Simulation summary

Formula	Symmetry	System	Theory	Volume [Å³ per atom]	observed
InAlPSb	R3m	-	SevenNet-l3i5 (machine-learned potential)	28.5	-
Pb2ZrSnO6	Amm2	-	PBE	14.7	-
magnesium sulfate	Cmcm	-	CHGNet 0.3.0 (machine-learned potential)	11.4	volume 10.96 Å³/atom (4 K, diffraction)
Ta4MoC5	R-3m	-	r²SCAN	11.0	-
sodium yttrium sulfide	R-3m	-	PBE	22.9	volume 22.49 Å³/atom (302 K, diffraction)
Cs2Pb2Cl3I3	P-4m2	-	PET-MAD-S 1.6 (machine-learned potential)	44.1	-
Mo3ZrN2	Amm2	at a pressure of 15 GPa	PET-OMAD-S (machine-learned potential)	12.2	-
TaCrC2	P-6m2	-	PBE	11.7	-
MoSnSi	P3212	-2% biaxial strain parallel to (0001)	PBEsol	15.8	-
Cd6S3SeTe2	P3m1	+3% biaxial strain parallel to (11-20)	PET-OMat-S (machine-learned potential)	30.9	-
BiSbAs2O10	P-1	-2% biaxial strain parallel to (100)	WC	13.9	-
Ni2GeSi	Pmc21	-	SevenNet-0 (machine-learned potential)	12.9	-
Sr2HfPbO6	Fm-3m	at a pressure of 1.5 GPa	MACE-MPA-0 (machine-learned potential)	14.7	-
rock-salt rubidium bromide	-	-	PBEsol	40.1	volume 40.65 Å³/atom (diffraction)
tetragonal BaTiO3	P4mm	+1% biaxial strain in the (110) plane	MACE-MPA-0+D3(BJ) (machine-learned potential)	13.2	unstrained BaTiO3 (P4mm): volume 12.86 Å³/atom (diffraction)
L10 PtFe	P4/mmm	at 1.5 GPa	MEAM (force field)	13.1	PtFe (P4/mmm) at ambient pressure: volume 13.70 Å³/atom (diffraction)